Calculated properties

formula & symmetry & case & experimental value & theory & remark & result \\
\hline
sodium niobium tungsten oxide NaNbWO$_{6}$ & R3, rhombohedral & vanadium dopant on a W site, substitution level 1/4 & - & PBE & - & theoretical largest energy gap near the Fermi level 1.959 eV; theoretical energy of the lowest unoccupied state relative to the highest occupied state 0.000 eV \\
HfGeZrTiO$_{8}$ & Pm, monoclinic & N dopant on an O site ($\mathrm{N_{O}}$) (next to 1 Hf and 2 Ti), 6.25% N substitution & - & HSE06 & doubtful & theoretical largest energy gap near the Fermi level 2.411 eV \\
Al6As2PSb3 & P31m & - & - & HSE06@PBE & - & theoretical largest energy gap near the Fermi level 1.050 eV; theoretical energy of the lowest unoccupied state relative to the highest occupied state 1.050 eV \\
hafnium zirconium tin sulfide HfZr$_{2}$SnS$_{8}$ & C2/m, monoclinic & neutral Zr vacancy ($\mathrm{V_{Zr}}$), 24 atoms per supercell & - & PBE & - & theoretical largest energy gap near the Fermi level 0.309 eV; theoretical energy of the lowest unoccupied state relative to the highest occupied state 0.309 eV \\
cadmium manganese sulfide Cd$_{2}$MnS$_{3}$ & P3m1, trigonal & Se dopant on a S site ($\mathrm{Se_{S}}$) (next to 3 Cd and 1 Mn), substitution level 1/12 & - & PBE & not the ground state & theoretical largest energy gap near the Fermi level 0.342 eV; theoretical energy of the lowest unoccupied state relative to the highest occupied state 0.342 eV \\
cadmium zinc tin oxide CdZnSnO$_{4}$ & Pmc2$_{1}$, orthorhombic & - & - & r2SCANh & - & theoretical largest energy gap near the Fermi level 1.790 eV; theoretical energy of the lowest unoccupied state relative to the highest occupied state 1.790 eV \\
3C-silicon carbide & F$\bar{4}$3m, cubic & neutral C vacancy ($\mathrm{V_{C}}$), 54 atoms per supercell & undoped SiC (3C, F-43m): band gap 2.3 eV (indirect) & PBE+D3(BJ) & - & theoretical largest energy gap near the Fermi level 1.444 eV; theoretical energy of the lowest unoccupied state relative to the highest occupied state 0.000 eV \\
zinc aluminum tin oxide Zn$_{3}$Al$_{2}$SnO$_{8}$ & Cm, monoclinic & Ga dopant on an Al site ($\mathrm{Ga_{Al}}$) (site 2 of 2), substitution level 1/4 & - & PBEsol & - & theoretical largest energy gap near the Fermi level 1.553 eV; theoretical energy of the lowest unoccupied state relative to the highest occupied state 1.553 eV \\
lutetium gallium oxide LuGaO$_{3}$ & P3m1, trigonal & (0001) biaxial strain ε$_{∥}$ = -3.6%, ordered-cell indexing & - & SCAN & - & theoretical largest energy gap near the Fermi level 1.541 eV; theoretical energy of the lowest unoccupied state relative to the highest occupied state 1.541 eV \\
WMoS$_{2}$Se$_{2}$ & P$\bar{6}$m2, hexagonal & - & WMoS2Se2 (alloy, P63/mmc): optical gap 1.74 eV (nanostructure, UV-Vis absorbance) & PBE0 & - & theoretical largest energy gap near the Fermi level 2.114 eV; theoretical energy of the lowest unoccupied state relative to the highest occupied state 2.114 eV \\
scandium copper gallium oxide ScCu$_{2}$GaO$_{4}$ & P$\bar{3}$m1, trigonal & Cd dopant on a Ga site ($\mathrm{Cd_{Ga}}$), substitution level 1/4 & - & r2SCAN0 & - & theoretical largest energy gap near the Fermi level 2.588 eV; theoretical energy of the lowest unoccupied state relative to the highest occupied state 0.000 eV; total spin moment m$_{s}$ of the cell 1 Bohr magnetons; highest spin magnetic moment among all atomic sites 0.176 Bohr magnetons \\
ordered PbS$_{0.5}$Se$_{0.5}$ & P4/nmm, tetragonal & neutral S-on-Se antisite ($\mathrm{S_{Se}}$), 32 atoms per supercell & undoped PbS0.5Se0.5 (alloy, Fm-3m): band gap 0.33 eV (300 K) & HSE06@PBE & - & theoretical largest energy gap near the Fermi level 0.556 eV; theoretical energy of the lowest unoccupied state relative to the highest occupied state 0.556 eV \\